{"compound": "Sc₂Br₂Cl", "space_group": "C2/m", "system": "neutral Br monovacancy (V_Br) (3-fold site), 30 atoms per supercell, pure elements as reference", "method": "r2SCAN+rVV10", "formation energy [eV]": 4.1}
{"compound": "(010)-oriented CdHg₂Se₃ surface", "space_group": "Cc", "system": "t_film = 19.5 Å", "method": "HISS", "ionization potential [eV]": 6.1}
{"compound": "CrV₂WN₄", "space_group": "P6̄m2", "system": "neutral N monovacancy (v_N) (next to 3 Cr and 3 V), 32-atom supercell", "method": "r²SCAN", "mean outward shift of the defect site's first shell of neighbours [Å]": 0.025, "largest shift of a host atom [Å]": 0.140}
{"compound": "(112̄0)-oriented In₅NP₄ surface", "space_group": "R3m", "system": "t_film = 6.1 Å", "method": "HISS", "electron affinity [eV]": 4.1}
{"compound": "(0001)-oriented TaIr₃ surface", "space_group": "R3̄m", "system": "t_film = 17.8 Å", "method": "HSE12s", "computed band gap [eV]": 0.0}
{"compound": "TaCu3", "space_group": "P4/mmm", "method": "OFR2", "density of states within about 0.4 eV of the Fermi level [states/eV per atom]": 0.596}
{"compound": "WRu₆Al₅", "space_group": "Cmmm", "system": "neutral W-on-Al antisite defect (W_Al) (site 3 of 3), 36-atom supercell", "method": "r²SCAN", "density of states within about 0.4 eV of the Fermi level [states/eV per atom]": 0.390}
{"compound": "TiMoS₂Te₂", "space_group": "P6̄m2", "method": "MS-PBEl", "density of states within about 0.4 eV of the Fermi level [states/eV per atom]": 0.596}
{"compound": "Nb₅Se₄", "space_group": "I4/m", "method": "HSE06", "density of states within about 0.2 eV of the Fermi level [states/eV per atom]": 0.401}
{"compound": "V₄AlC₂", "space_group": "Cmcm", "method": "r²SCAN", "lattice constant a [Å]": 3.034, "lattice constant b [Å]": 9.913, "lattice constant c [Å]": 10.49}
{"compound": "spinel HgCr₂Se₄", "system": "neutral Se-on-Hg antisite defect (Se_Hg), 28 atoms per supercell, pure elements as reference", "method": "PBEsol", "formation energy [eV]": 1.2}
{"compound": "(100)-oriented CaPtGeSi₂ surface", "space_group": "I4mm", "system": "t_film = 8.5 Å", "method": "HSE06", "remark": "doubtful: it includes the strain energy of another functional's geometry", "surface energy [J/m2]": 0.9}
{"compound": "Pt₃Ni₅", "space_group": "Cmmm", "system": "Pd at the Pt position (Pd_Pt) (next to 8 Ni and 4 Pt), substitution level 1/12", "method": "PBEsol", "substitution energy [eV]": 0.2}
{"compound": "Ba4GeBr4", "space_group": "C2/m", "method": "HSE06", "formation energy [eV/atom]": -1.9}
{"compound": "ordered In₀.₄Al₀.₆As", "space_group": "Cm", "method": "r2SCAN+rVV10", "electron effective mass [m_e]": 0.09}
{"compound": "GeSbTe₃", "system": "two-dimensional crystal", "method": "HLE17", "remark": "doubtful: the run may have ended in a false, metastable or unconverged electronic or spin state", "density of states within about 0.4 eV of the Fermi level [states/eV per atom]": 0.639}
{"compound": "InGaO₃ II", "method": "HSE06", "computed widest gap near the Fermi level [eV]": 3.312, "computed gap between filled and empty levels [eV]": 3.312, "experiment": "InGaO3 (β-Ga2O3 type, C2/m): band gap = 3.3 eV (approximate)"}
{"compound": "ordered ZrTe₀.₇₅Se₀.₂₅", "space_group": "Pm", "method": "PBEsol", "mean distance from Te to its 6 nearest neighbours [Å]": 2.916, "mean distance from Se to its 6 nearest neighbours [Å]": 2.822}
{"compound": "ordered InTa₀.₇₅Nb₀.₂₅O₄", "space_group": "C2", "method": "r²SCAN", "remark": "doubtful", "hole mass (harmonic mean over directions) [m_e]": 3.242}
{"compound": "TaSe₃", "space_group": "P2₁/m", "system": "Pd at the Ta position (Pd_Ta) (site 2 of 2), substitution level 1/8", "method": "r2SCAN+rVV10", "substitution energy [eV]": 3.4}
{"compound": "(010)-oriented ordered Sc₀.₂₅In₀.₂₅Ga₀.₅N surface", "space_group": "C2/m", "system": "t_film = 4.7 Å", "method": "PBEsol", "surface energy [J/m2]": 2.2}
{"compound": "(110)-oriented Mg₃ZrPt₂ surface", "space_group": "Pmc2₁", "system": "t_film = 3.7 Å", "method": "r2SCAN+SOC", "remark": "doubtful: it includes the strain energy of another functional's geometry", "surface energy [J/m2]": 1.4}
{"compound": "tetragonal Rh₂CoSb", "method": "HSE06", "density of states within about 0.2 eV of the Fermi level [states/eV per atom]": 0.261, "spin polarisation near the Fermi level [%]": -5.75, "largest spin moment on one atom [μB]": 2.298, "experiment": "ordered moment = 2.24 μB (tetragonal D022 Heusler, single crystal, for Co, 10 K, single-crystal neutron diffraction)"}
{"compound": "(001)-oriented Sc₃GeTe₂ surface", "space_group": "Fddd", "system": "t_film = 18.0 Å", "method": "LDA", "work function [eV]": 3.9}